DFT results

Q: What does vdW-DF-cx give for W2S3Te (space group P-6m2) (P3m1 order with 15% unlike pairs) (remark: doubtful: it includes the strain energy of another functional's geometry)?
A: The heat of formation is -0.69 eV atom⁻¹.

Task: estimate the GGA-PBEsol result for AgTlTe (space group Pnma).
Answer: mean atomic volume 26.8 Å³ per atom
Experiment gives AgTlTe (Pnma) a volume of 27.63 Å³/atom (diffraction).

Task: estimate the DFT-LDA result for Sr2AlTaO6 (space group P4/mmm).
Answer: hole conductivity effective mass (directional harmonic mean) 1.245 m₀

Task: estimate the GGA-PBE result for Pd.
Answer: elastic stiffness coefficient c44 72.91 GPa, Hill-averaged Poisson ratio 0.368, longitudinal wave velocity of the polycrystalline aggregate 4.521 km/s, shear sound speed (polycrystalline) 2.068 km/s and Debye temperature from elastic constants 278.4 K
When it is measured, the C44 is 71.73 GPa (fcc, single crystal, 300 K, adiabatic), the Poisson's ratio is 0.39 (polycrystal, 295 K), the longitudinal speed of sound is 4540 m/s (fcc, 293 K), the transverse speed of sound is 1.9 km/s (fcc) and the Debye temperature is 274 K (bulk value).

Q: What does HSE06@PBE give for HfZr3O8 (space group C2/m, No. 12)?
A: The calculated direct band gap is 5.584 eV.

Task: estimate the BLYP result for TaWSi4 (space group C2/m, No. 12) (+3% [100] uniaxial strain).
Answer: average DOS within approximately ±0.2 eV of the Fermi level 0.256 states/eV per atom

Task: estimate the GGA-PBEsol result for InGaAlSb3 (space group P3m1, No. 156).
Answer: elastic stiffness coefficient c44 22.91 GPa, Hill-averaged Poisson ratio 0.278, Vickers hardness (empirical model) 3.807 GPa, longitudinal wave velocity of the polycrystalline aggregate 3.981 km/s, shear sound speed (polycrystalline) 2.206 km/s and Debye temperature from elastic constants 233.4 K

Task: estimate the PBE+D3(BJ) result for Cs2SnPbCl3Br3 (space group Pm, No. 6) (P = 3 GPa).
Answer: mean atomic volume 32.4 Å³ per atom

Q: What does GGA-PBE give for LiMnO2 (space group R3m, No. 160) (remark: not the ground state)?
A: The density is 4.039 g/cm^3, the mean nearest-neighbour distance is 2.060 Å, the lattice constant a is 2.958 Å, the c-axis lattice parameter is 15.28 Å and the average distance from the Mn site to its 6 nearest neighbors is 2.040 Å.
Measurements on LiMnO2 (orthorhombic, Pmmn) find a density of 4.2 g/cm³.

Task: estimate the PET-OMat-S (machine-learned potential) result for Ni3PdGeSi3 (space group Pm, No. 6).
Answer: mean atomic volume 13.3 Å³ per atom

Task: estimate the r2SCAN meta-GGA result for BaSrMgTeO6 (space group F-43m, No. 216).
Answer: hole conductivity effective mass (directional harmonic mean) 1.210 m₀

Q: What does GGA-PBE give for a 2D sheet of CoNiO4 (uniaxial ε = -1% along the shortest lattice translation)?
A: The average DOS within approximately ±0.2 eV of the Fermi level is 0.418 states/eV per atom, the spin polarization near the Fermi level is -95.03 % and the largest single-site spin moment (m_max) is 0.753 Bohr magnetons.

Task: estimate the DFT-LDA result for LiSn2SbBr8 (space group P4mm, No. 99) (remark: doubtful).
Answer: average DOS within approximately ±0.4 eV of the Fermi level 0.179 states/eV per atom

Task: estimate the PBE+D3(BJ) result for rhombohedral SbI3 (under biaxial strain of +3% in the (0001) plane).
Answer: lowest Γ-point phonon frequency excluding acoustic modes (imaginary reported as negative) 35.24 cm-1, average high-frequency dielectric constant 7.271 and polarization-averaged long-wavelength refractive index 2.697
When unstrained SbI3 (R-3) is measured, the electronic permittivity is 5.3 (in the basal plane) and the refractive index is 2.78 (at 589 nm, 298 K).

Task: estimate the rVV10 result for VOCl (space group Pmmn) (+2.25% biaxial strain in the (001) plane, other dimensions held).
Answer: calculated energy band gap 0.00 eV
Measurements on unstrained VOCl (Pmmn) find a band gap of 2.0 eV.

Q: What does GGA-PBE give for Ba2TiSnO6 (space group Pmm2, No. 25)?
A: The mean atomic volume is 14.1 Å³ per atom.

Q: What does GGA-PBE give for HfZrS4 (space group P2/m) (+1% biaxial strain in the (100) plane)?
A: The hole conductivity effective mass (directional harmonic mean) is 0.655 m₀.

Q: What does r2SCAN meta-GGA give for MgZnO2 (space group C2/m, No. 12) (P = 2.5 GPa)?
A: The calculated energy band gap is 3.04 eV.
When MgZnO2 (alloy, P63mc) is measured, the band gap is 4.5 eV (film).

Task: estimate the PBE+D3(BJ) result for wurtzite MgTe (space group P63mc, No. 186).
Answer: static dielectric constant ε0 7.8
Measurements on MgTe (P63mc) find a static permittivity of 6.1 (β, wurtzite).

Q: What does GGA-PBEsol give for a 2D sheet of SnPtS4?
A: The CBM depth below vacuum is 4.86 eV.

Task: estimate the GGA-PBE result for GeSiCSn (space group Pmm2, No. 25).
Answer: mean atomic volume 18.6 Å³ per atom

Q: What does revPBE give for a 2D sheet of GeSb2Te4 (remark: doubtful)?
A: The CBM depth below vacuum is 4.68 eV.

Task: estimate the PET-OMAD-S (machine-learned potential) result for AlInSb2 (space group P-4m2, No. 115) (remark: without LO-TO splitting).
Answer: highest Γ-point phonon frequency 303 cm-1

Task: estimate the r2SCAN meta-GGA result for PbNi3Hf4O12 (space group Pm).
Answer: magnetic moment per atom 0.10 μB per atom